Simulation summary

Calculations on Mn3InC (Pm-3m) with r²SCAN yield a ρ of 7.09 g/cm^3, a signed distance to the hull of all other phases (positive above) of -44 meV atom⁻¹, a cohesion energy of 4.05 eV/atom and a DOS at the Fermi level of 0.47 per eV per atom.
Calculations on TiGeSe (P4/nmm) with r²SCAN yield a ρ of 6.47 g/cm^3, a cohesion energy of 4.55 eV/atom and a DOS at the Fermi level of 0.236 per eV per atom.
Calculations on WN2 (P6_422) with HSE yield a calculated band-gap energy of 1.61 eV.
Calculations on Gd2Ge2O7 (P41212) with BEEF-vdW, with faces that a learned potential relaxed and DFT didn't yield a formation energy of a 5 nm nanoparticle from MLIP-relaxed slabs (no DFT relaxation) of -2.407 eV/atom.
With r²SCAN+rVV10, we obtain for trigonal BaSi2 (P-3m1) an E_form of -0.46 eV/atom. When BaSi2 (Pnma) is measured, the formation enthalpy is -36.6 kcal/mol (298 K).
With r²SCANh, we obtain for Ag47InS24 (P2/m) an E_form of -0.15 eV/atom.
With r²SCAN, we obtain for TbLu3Fe4Si8 (Pmm2) an E_form of -0.56 eV/atom.
With r²SCAN+rVV10, we obtain for Li4Sn (C2/m) a ρ of 2.73 g/cm^3, a cohesion energy of 2.37 eV/atom and a DOS at the Fermi level of 0.192 per eV per atom.
Calculations on a (100) slab of Sc4Ru2ZnGa (P4/mmm) with r²SCAN yield a γ_surf of 1.56 J m⁻².
With r²SCAN+rVV10, we obtain for zinc-blende MgS a ρ of 2.08 g/cm^3 and a cohesion energy of 4.09 eV/atom. Experiment gives MgS (Fm-3m) a cohesive energy of 4.04 eV per atom (with the zero-point energy taken out). Experiment gives MgS (cubic, Fm-3m) a density of 2.68 g/cm³ (theoretical density).
With r²SCAN, we obtain for a (20-1) slab of Lu2O2(CO3) (C2/c) (remark: may be polar) a γ_surf of 1.21 J m⁻².
Calculations on a (131) slab of Tb5ZrN6 (C2/m) with r²SCAN yield a γ_surf of 1.19 J m⁻².
Calculations on HfZr3O8 (I-42m) with r²SCAN yield an electronic dielectric constant of 4.99, a lowest optical phonon frequency ω_opt(Γ) of 73 1/cm and a frequency of the highest optical mode at the Γ point (LO–TO splitting included) of 740 1/cm.
With r²SCAN, we obtain for the (100) surface of orthorhombic LaInO3 (Pnma) a γ_surf of 1.16 J m⁻².
Calculations on Ga2BAs3 (Cmc2_1) with r²SCAN yield a modulus of rigidity (G) of 65 GPa and a tensile modulus of 157 GPa.
With r²SCAN+rVV10, we obtain for La32CTe23 (I-4) an E_form of -1.48 eV/atom.
Calculations on HfHg (P4/nmm) with r²SCAN yield a cell volume per atom of 21.4 Å3/atom.
Calculations on ZnRe3N6 (P63/mcm) with r²SCAN yield an E_form of -0.03 eV/atom.
With r²SCAN, we obtain for HfZr2Pd2 (P4/nmm) a cell volume per atom of 19.2 Å3/atom.
With r²SCAN, we obtain for Ag2TaNiSe4 (P-42m) an incompressibility of 26 GPa.
Calculations on KTa3Te3 (P6_3/m) with a learned potential, on a structure that the potential relaxed and DFT didn't yield a volume after relaxation with a machine-learning interatomic potential instead of DFT of 27.23 Å3/atom, a ΔEf with both energy and relaxation from an ML potential instead of DFT of -0.462 eV/atom and an energy relative to competing phases from a machine-learning potential, on a geometry optimized with the potential but not with DFT of 81 meV atom⁻¹.
Calculations on a (10-11) slab of ordered CoSb0.5As0.5 (P-6m2) with r²SCAN yield a ΔE_ads of undissociated H2 at the r²SCAN level of -0.63 eV.
Calculations on RbRh4Ge3 (P4/mmm) with r²SCAN+rVV10 yield a cell volume per atom of 19.7 Å3/atom.
With r²SCAN, we obtain for Gd2WO6 (P212121) (remark: the magnetic order is undecided) a maximum magnetic moment on an individual atom of 6.87 Bohr magnetons, a volume magnetization μ0M of 0.00 T and an energy change from FM to the most stable non-FM ordering of -1 meV per magnetic atom.
Calculations on a (001) slab of Li2SrBr4 (P4_122) with r²SCAN yield a γ_surf of 0.21 J m⁻².
Calculations on CsNi3Ge4 (R-3m) with GGA-PBEsol yield a modulus of rigidity (G) of 22 GPa and a tensile modulus of 52 GPa.
Calculations on Li2HgAl2S5 (C2) with HSE yield a calculated minimum vertical gap between the valence and conduction bands of 3.39 eV.
Calculations on Rh2Ir2Si3Sb (P2_1/c) with r²SCAN yield an E_form of -0.72 eV/atom.
With r²SCAN+U+rVV10, we obtain for CuSiO3 (Pmma) an E_form of -2.15 eV/atom.
With r²SCAN+rVV10, we obtain for a neutral Te vacancy in Ca2MgCdAs2Te (R3m) (Te-rich) a formation enthalpy of 4.47 eV.
Calculations on K2ZnSnO3 (P2_13) with r²SCAN yield an incompressibility of 32 GPa.
Calculations on Cu(NO3)2 (I4_1/a) with r²SCAN+U+rVV10 yield a ρ of 2.61 g/cm^3 and a signed distance to the hull of all other phases (positive above) of 18 meV atom⁻¹.